Computed values

LiNdGeO4 (space group Pbcn)
functional: r2SCAN
mean atomic volume: 12 A^3/atom
observed: volume = 11.72 Å³/atom (diffraction)

Ba2SeS (space group R-3m)
functional: r²SCAN+rVV10
mean atomic volume: 34 A^3/atom

RhCaF5 (space group C2/c)
functional: r2SCAN
mean atomic volume: 15 A^3/atom

VGaMn3Se8 (space group R3m)
functional: r2SCAN
mean atomic volume: 22 A^3/atom

AgPm7Cl12 (space group R-3)
functional: r²SCAN+rVV10
mean atomic volume: 28 A^3/atom

Cu3LaO4 (space group Pm-3n)
functional: r2SCAN
mean atomic volume: 12 A^3/atom

ScYBa2O5 (space group Cmc21)
functional: r2SCAN
mean atomic volume: 17 A^3/atom

NbZr4C5 (space group I4/mmm)
functional: r2SCAN
mean atomic volume: 13 A^3/atom

NiTm2As2 (space group P63/mmc)
functional: r2SCAN
mean atomic volume: 20 A^3/atom
observed: volume = 19.85 Å³/atom (diffraction)

NdS2 (space group P21/c)
functional: r2SCAN
mean atomic volume: 22 A^3/atom
observed: NdS2 (P4/nmm): volume = 21.65 Å³/atom (diffraction)

BaMnGaF7 (space group C2/c)
functional: r²SCAN+U
mean atomic volume: 13 A^3/atom
observed: volume = 13.45 Å³/atom (293 K, diffraction)

InBiGeO5 (space group C2/c)
functional: r2SCAN
mean atomic volume: 14 A^3/atom

Y2CaO4 (space group Fd-3m)
functional: r2SCAN
mean atomic volume: 16 A^3/atom

NaAsS2 (space group P21/c)
functional: r2SCAN
mean atomic volume: 24 A^3/atom
observed: volume = 23.13 Å³/atom (diffraction)

SrCaMgP2 (space group Cmc21)
functional: r²SCAN+rVV10
mean atomic volume: 25 A^3/atom

layered double perovskite CdBi2Cs4Cl12
functional: r²SCAN+rVV10
mean atomic volume: 32 A^3/atom